First-principles data

crystal, symmetry, case, functional, remark, theoretical bandgap energy [eV], experiment
CdSnO₃, Cm, -, HSE06@PBE, -, 1.8, CdSnO3 (Pnma): optical gap 3.0 eV (at an unstated temperature)
TiSiC₂, P3m1, -, DFT (LDA), -, 0.9, -
vacancy-ordered double perovskite Cs₂TeCl₆, -, P = 3 GPa, DFT (r2SCAN), -, 2.6, "Cs2TeCl6 (Fm-3m) at ambient pressure: optical gap 2.51 eV (powder, optical absorption edge)"
CsAuO, Cmcm, -, GW (G0W0@LDA), -, 2.5, -
ordered Sn₀.₁Si₀.₉, R3m, "[11-20], [0001] shear strain component = +0.75%", GFN1-xTB (tight binding), doubtful: so small a gap may close between the k-points, 0.1, -
ordered PtPdGe₀.₅Si₀.₅, Cm, +2.4% axial strain in the [010] direction, rev-vdW-DF2, -, 0.0, -
CuCrTiSe₄, Ima2, -, DFT (PBEsol), -, 0.0, -
GeC, -, "ultrathin sheet, uniaxially strained by +1.6% along a shortest lattice vector", MS2, -, 2.3, -
GeSb₂Se₄, -, "ultrathin sheet, in-plane ε_xx = ε_yy = +0.75%", DFT (LDA), -, 0.0, -
hexagonal K3Bi, P63/mmc, -, hybrid DFT (HSE06), -, 0.5, -
WPtS₄, P2/m, P = 1 GPa, rVV10, -, 0.0, -
SnS₂, I-42d, -, GW (G0W0@LDA), -, 2.6, "SnS2 (P-3m1): band gap 2.22 eV (single crystal, n-type, grown by chlorine vapor transport)"
NbWS₂Se₂, P-6m2, -, DFT (r2SCAN), -, 0.0, -
K₂SnCl₆, Fm-3m, P = 1 GPa, hybrid DFT (HSE06), -, 3.6, -
K₂HgO₂, I4/mmm, +0.5% axial strain in the [110] direction, WC, -, 2.2, -
Cs₂GeCl₃I₃, R3m, +0.75% axial strain in the [0001] direction, DFT (PBEsol), -, 0.2, -